Simulation summary

Compound	Space group	Case	Functional	Volume [Å³ per atom]	experimental value
ordered Si0.5Ge0.5	Pmma, #51	under 1.5 GPa pressure	GFN1-xTB (tight binding)	22.7	-
10H-ZnS	P63mc	-	PET-MAD-S 1.6+D3(BJ) (machine-learned potential)	19.3	volume = 19.76 Å³/atom (10-layer polytype, diffraction)
LiPtAuGa	F-43m, #216	-	DFT (PBE)	15.6	-
W3AlC2	P63/mmc	-	MACE-MPA-0 (machine-learned potential)	12.2	-